| Crystal | Space group | System | lab value | Functional | Remark | Highest phonon wavenumber at q = 0 (without LO–TO splitting) [1/cm] |
|---|---|---|---|---|---|---|
| HfTi2SiO8 | #35 | at p = 4.5 GPa | - | PBEsol | without LO-TO splitting | 847 |
| zinc-blende AlP | - | - | zone-centre TO phonon = 439.4 cm⁻¹ (zincblende, single crystal) | r²SCAN+D3(BJ)-ATM | without LO-TO splitting | 444 |
| YTiN2 | #166 | - | - | r2SCAN | without LO-TO splitting | 593 |
| Ga4Al | C2/m | - | - | HSE06 | without LO-TO splitting | 201 |
| Sr2ZnO2Br2 | C2/m | on the lattice of Sr2ZnO2I2 | - | r²SCAN+D3(BJ)-ATM | without LO-TO splitting | 668 |
| BaCo2Ge2 | #139 | - | - | PBEsol | without LO-TO splitting | 305 |
| CoRh2Pt | #119 | - | - | r2SCAN | without LO-TO splitting | 241 |
| HfSn2S4Se2 | #164 | - | - | r²SCAN+rVV10 | without LO-TO splitting | 339 |
| SrLiCu2 | #166 | - | - | PBEsol | without LO-TO splitting | 439 |
| rock-salt TlBr | - | - | TlBr (Pm-3m): zone-centre TO phonon = 43 cm⁻¹ (table mostly at 300 K) | HSE06 | without LO-TO splitting | 48 |
| WMo2S4Te2 | #8 | uniaxial [010] strain of -1% | - | PET-OMat-S+D3(BJ) (machine-learned potential) | without LO-TO splitting | 433 |
| Ba2CaTe3 | #164 | - | - | LDA | without LO-TO splitting | 190 |
| InGa3As2Sb2 | #160 | ε_biax = +1.5% in the (11-20) plane | - | PBEsol | without LO-TO splitting | 242 |
| ZrSn3S7Se | #156 | +2.25% shear deformation between [11-20] and [1-100] | - | HSE06+D3(BJ) | without LO-TO splitting | 373 |
| Pb2HfGeN4 | #8 | at the lattice parameters of Sn2HfGeN4 | - | PBEsol | without LO-TO splitting | 839 |
| Al2InGa2As5 | #8 | ε_biax = -2.4% in the (010) plane | - | PBEsol | without LO-TO splitting | 370 |
| Ga2In2As2PSb | P2 | - | - | r2SCAN | without LO-TO splitting | 309 |
| MgTaRu2 | #123 | - | - | HSE06 | without LO-TO splitting | 326 |
| AgGaSe2 | #166 | at the lattice parameters of AgInSe2 | unstrained AgGaSe2 (I-42d): highest zone-centre phonon = 254.8 cm⁻¹ (Raman scattering) | PBEsol | without LO-TO splitting | 169 |
| Cd2Fe3Si | #166 | ε_biax = +2.4% in the (0001) plane | - | PBEsol | without LO-TO splitting | 413 |
| In4GaP2Sb3 | R3m | -1% biaxial strain in the (0001) plane | - | r2SCAN | without LO-TO splitting | 338 |
| Au3VS2Te2 | Cmm2 | - | - | r2SCAN | without LO-TO splitting | 389 |
| ordered Sr0.8Ba0.2Te | #139 | - | - | PET-OMat-S (machine-learned potential) | without LO-TO splitting | 136 |
| Ti4Pt3Cu | #47 | - | - | r2SCAN | without LO-TO splitting | 296 |
| TiAs2O6H2 | P-3 | - | - | rVV10 | without LO-TO splitting | 2164 |
| SiBr2Cl | #12 | at p = 1 GPa | - | r²SCAN+D3(BJ) | without LO-TO splitting | 597 |
| HfSi | Cmcm | - | - | r2SCAN | without LO-TO splitting | 418 |
| Al5As3O3 | #25 | - | - | PBEsol | without LO-TO splitting | 1054 |
| Ca3YLu2Rh6 | #65 | - | - | HSE06 | without LO-TO splitting | 243 |
| SrMg2InZn | I4mm | - | - | PET-OMAD-S (machine-learned potential) | without LO-TO splitting | 229 |
| Cu2La2Sb2N | #139 | - | - | PBEsol | without LO-TO splitting | 538 |
| Mg2NaAlTe4 | #121 | - | - | PET-OMAD-S (machine-learned potential) | without LO-TO splitting | 307 |